Computed values

1. MoN (molybdenum mononitride) (I4/mmm): PBE+D3(BJ) formation energy -0.20 eV atom⁻¹; vs experiment: MoN (phase not stated): formation enthalpy = -17 kcal/mol
2. Hg3Mg3BeS7 (R3m), +0.5% biaxial strain in the (0001) plane: DFT-LDA a 3.965 angstrom, length of lattice vector c 68.22 angstrom, theoretical density 4.870 g/cm3, avg. NN distance rNN 2.377 angstrom, shortest S–neighbor distance in the first coordination shell 2.055 angstrom, distance from S to its farthest first-shell neighbor 2.508 angstrom
3. InAlPAs (R3m), +2% biaxial strain in the (10-10) plane: PET-MAD-S 1.6 (machine-learned potential) average volume per atom 24.9 Å³ per atom
4. NaAuTe (P63/mmc), +0.5% uniaxial strain along [0001]: GGA-PBE average volume per atom 27.8 Å³ per atom; vs experiment: unstrained NaAuTe (P63/mmc): volume = 25.54 Å³/atom (diffraction)
5. Al8Ni7Co (Pmmm), -0.5% biaxial strain in the (001) plane: MACE-MPA-0 (machine-learned potential) strain energy 0.321 meV per atom, mean biaxial stress (tension positive) -0.849 GPa
6. ScSbSeTe2, ultrathin sheet: HSE (remark: doubtful) electron affinity 4.77 eV
7. SBr (Aea2): r²SCAN+D3(BJ) average volume per atom 29.1 Å³ per atom; vs experiment: volume = 30.02 Å³/atom (diffraction)
8. rock salt indium(III) nitride: DFT-LDA average volume per atom 12.3 Å³ per atom; vs experiment: InN (P63mc): volume = 15.39 Å³/atom (diffraction)
9. ScBiAu2O4 (P-3m1), -1.5% biaxial strain in the (0001) plane: r²SCAN average volume per atom 15.7 Å³ per atom
10. Pb2HfZrO6 (R3m): GGA-PBEsol electron band mass 0.35 m0
11. VTiS4 (P-3m1): r²SCAN+rVV10 density of states within about 0.2 eV of the Fermi energy 0.244 states/eV per atom, spin polarisation near the Fermi level 42.72 %, largest on-site spin moment 1.131 μ_B
12. ordered GaP0.5As0.25Sb0.25 (Cm): PET-MAD-S 1.6 (machine-learned potential) formation energy -0.38 eV atom⁻¹
13. CsCl-type IrY: GGA-PBEsol average volume per atom 19.4 Å³ per atom; vs experiment: volume = 19.65 Å³/atom (diffraction)
14. MnBi (manganese bismuth) (P63/mmc): rVV10 net magnetization 1.72 μ_B/atom; vs experiment: saturation moment per atom = 1.98 μB (low-temperature phase)
15. AlInCdO4 (R3m), -2% uniaxial strain along [0001]: GGA-PBE strain energy 2.927 meV per atom, axial stress under uniaxial loading (tensile positive) -3.566 GPa
16. Ta2NbPS10 (Pmm2), at 1.5 GPa: GGA-PBE calculated bandgap energy 0.00 eV